- polar orthorhombic HfO$_{2}$ (space group Pca2$_{1}$): GGA-PBEsol Voigt–Reuss–Hill shear modulus 114.1 GPa, E$_{VRH}$ 292.2 GPa, Poisson's ratio (Voigt–Reuss–Hill average) 0.281, longitudinal sound velocity v$_{l}$ (polycrystalline) 5.947 km s⁻¹, shear sound speed (polycrystalline) 3.285 km s⁻¹ [experiment: HfO2 (P21/c): shear modulus = 109.2 GPa (powder, sonic resonance at room temperature); HfO2 (monoclinic, P21/c): Young's modulus = 246 GPa (ceramic, 298 K); HfO2 (phase not stated): Poisson's ratio = 0.2]
- ZnHgSSe (space group R3m): MACE-MPA-0 (machine-learned potential) Voigt–Reuss–Hill shear modulus 19.18 GPa, E$_{VRH}$ 51.30 GPa, elastic stiffness constant C$_{11}$ 80.95 GPa, elastic stiffness constant C$_{12}$ 37.30 GPa, elastic stiffness constant C$_{13}$ 33.41 GPa, elastic stiffness constant C$_{33}$ 104.4 GPa
- orthorhombic ordered Ta$_{0.5}$Nb$_{0.5}$C (space group Pmm2): MACE-MPA-0 (machine-learned potential) Voigt–Reuss–Hill shear modulus 87.63 GPa, E$_{VRH}$ 240.7 GPa, Poisson's ratio (Voigt–Reuss–Hill average) 0.373, longitudinal sound velocity v$_{l}$ (polycrystalline) 6.409 km s⁻¹, shear sound speed (polycrystalline) 2.884 km s⁻¹, Θ$_{D}$ (elastic) 426.1 K
- In2AlAs2Sb (space group I-4m2): GGA-PBE Voigt–Reuss–Hill shear modulus 25.42 GPa, E$_{VRH}$ 64.97 GPa, elastic stiffness constant C$_{11}$ 88.49 GPa, elastic stiffness constant C$_{12}$ 22.80 GPa, elastic stiffness constant C$_{13}$ 36.91 GPa, elastic stiffness constant C$_{33}$ 69.27 GPa
- cubic Na$_{3}$CuCl$_{4}$ (space group P$\bar{4}$3m): PW91 Voigt–Reuss–Hill shear modulus 2.64 GPa, E$_{VRH}$ 7.66 GPa, elastic stiffness constant C$_{44}$ 4.13 GPa
- NaInTe2 (space group I4/mcm): PET-OMAD-S+D3(BJ) (machine-learned potential) Voigt–Reuss–Hill shear modulus 12.26 GPa, E$_{VRH}$ 32.41 GPa, elastic stiffness constant C$_{11}$ 39.31 GPa, elastic stiffness constant C$_{12}$ 27.91 GPa, elastic stiffness constant C$_{13}$ 18.69 GPa, elastic stiffness constant C$_{33}$ 65.96 GPa
- Li (space group Im-3m): MEAM (force field) Voigt–Reuss–Hill shear modulus 10.20 GPa, E$_{VRH}$ 25.18 GPa, elastic stiffness constant C$_{11}$ 23.29 GPa, elastic stiffness constant C$_{12}$ 12.07 GPa, elastic stiffness constant C$_{44}$ 15.20 GPa, Poisson's ratio (Voigt–Reuss–Hill average) 0.234 [experiment: shear modulus = 4.22 GPa, Young's modulus = 11.7 GPa (bcc), C11 = 13.5 GPa (bcc, 298 K), C12 = 11.4 GPa (single crystal, 298 K, adiabatic), C44 = 8.82 GPa (single crystal, 300 K), Poisson's ratio = 0.36 (bcc, polycrystal, derived from measured elastic moduli)]
- monoclinic NaBiO$_{3}$ (space group C2/m): GGA-PBEsol Voigt–Reuss–Hill shear modulus 23.87 GPa, E$_{VRH}$ 62.45 GPa, ΔE relative to R$\bar{3}$c -26.94 meV per atom, Poisson's ratio (Voigt–Reuss–Hill average) 0.308, longitudinal sound velocity v$_{l}$ (polycrystalline) 3.755 km s⁻¹